DFT results

According to PBEsol, a rhombohedral ferric oxide(0001) slab (R3̄c) (8.9-Å-thick slab) has an average DOS within approximately ±0.2 eV of the Fermi level of 0.834 states/eV per atom, a spin polarization near EF of -79.87 % and a maximum local spin moment of 3.615 Bohr magnetons. Experimentally, the (10-10) surface of ZnO (P63mc) has an electron affinity of 4.6 eV ((10-10) face). At the LDA level, a wurtzite zinc oxide(101̄0) slab (8.5-Å-thick slab) shows an electron affinity χ of 5.1 eV. According to PBE, a neutral Si-site vacancy (next to 3 Ge, 3 Mo, 2 Si and 2 W) in orthorhombic WMoGe₂Si₂ (Amm2) (relative to the pure elements, supercell of 36 atoms) has an E_f of 2.2 eV. At the HSE06@PBE level, the (110) surface of GaAlP2 (Pmc21) (10.0 Å film) shows an ionization potential of 5.9 eV. At the PBE level, a rhombohedral SnGeSeTe(112̄0) slab (R3m) (6.3-Å-thick slab) shows an electron affinity χ of 4.2 eV. At the PBEsol level, a neutral C-site vacancy in magnesite (magnesium carbonate) (30-atom supercell) shows a mean outward relaxation of the nearest neighbours around the defect of -0.058 Å and a maximum host-atom displacement of 0.059 Å. At the rev-vdW-DF2 level, rhombohedral GeTiO₃ (R3̄) shows an atomic volume of 14 Å³ per atom. According to PBEsol, a fcc copper(001) slab (14.3-Å-thick slab) has a mean nearest-neighbour distance of 2.512 Å, a slab thickness between the outermost nuclei of 12.45 Å and a shortest interatomic contact of 2.494 Å. At the SevenNet-0+D3(BJ) (machine-learned potential) level, rhombohedral Li₂TaNbO₆ (R3) shows an energy of mixing ΔE_mix (reference states: LiTaO₃ and LiNbO₃, both in space group R3c) of 1.016 meV per atom. According to PBEsol, a neutral Al-site vacancy in tetragonal ScAlN₂ (P4/mmm) (32-atom supercell) has a maximum local spin moment of 0.075 Bohr magnetons. According to PBEsol, Mg substituting for Al (site 1 of 3) in GaAl3N4 (Pm) (1 in 12) has a substitutional energy of 3.3 eV. At the PET-OMat-S (machine-learned potential) level, neutral Zn on the In site (4-fold site) in rhombohedral zinc indium sulfide (R3m) (relative to the pure elements, supercell of 28 atoms) (remark: doubtful: it includes the strain energy of another functional's geometry) shows an E_f of -0.5 eV. At the PBE+D3(BJ) level, a (100) surface slab of SnGeO₄ (thickness ≈ 10 Å, indexed as {110} in the underlying tetragonal cell, Te substituted for the outermost O) shows an E_vac − EF of 4.4 eV. According to r2SCAN+SOC, an orthorhombic ZrTiSi₂(010) slab (Pmn2₁) (13.4-Å-thick slab) has an average DOS within approximately ±0.2 eV of the Fermi level of 0.483 states/eV per atom. According to PBE, a trigonal BaCd₂Sb₂(112̄0) slab (P3̄m1) (7.3-Å-thick slab) has a mean nearest-neighbour distance of 2.997 Å, a slab thickness between the outermost nuclei of 5.220 Å and a shortest interatomic contact of 2.869 Å. According to PBEsol, a cubic PaSO(110) slab (F4̄3m) (6.3-Å-thick slab) has a surface formation energy of 0.4 J/m². Experiment gives Cs2O (R-3m) an electron affinity of 0.6 eV. At the optB88-vdW level, an anti-CdCl2-type cesium oxide(112̄0) slab (10.3-Å-thick slab) shows an electron affinity χ of 1.8 eV. According to SevenNet-0 (machine-learned potential), rhombohedral AgCuAl₂ (R3m) has a lowest optical phonon frequency at Γ (imaginary shown as negative) of 73.05 cm^-1. At the PBEsol level, cubic CuAg₃I₄ (P4̄3m) shows a me* of 0.15 mₑ. At the HSE06@PBE level, a two-dimensional crystal of monoclinic SnGeSb₄Te₈ (P2/m) (1-layer) shows a calculated electronic band gap of 0.9 eV. According to r2SCAN+D4, a trigonal HgZnSSe(112̄0) slab (P3m1) (4.0-Å-thick slab) has an ionization potential of 6.1 eV. According to PBEsol, neutral Zn on the W site in double perovskite barium zinc tungstate (40-atom supercell) has a calculated largest energy gap near the Fermi level of 2.729 eV and a calculated E_gap (HOMO-LUMO) of 0.000 eV. At the r2SCAN level, Sr substituting for Y in CaCu5-type YNi₅ (substitution level 1/6) (remark: doubtful) shows a net magnetic moment of the simulation cell (spin only) of 11.27 Bohr magnetons. At the PBEsol0 level, Fe substituting for In in zinc-blende indium arsenide (substitution level 1/16) (remark: doubtful) shows a net magnetic moment of the simulation cell (spin only) of 5 Bohr magnetons.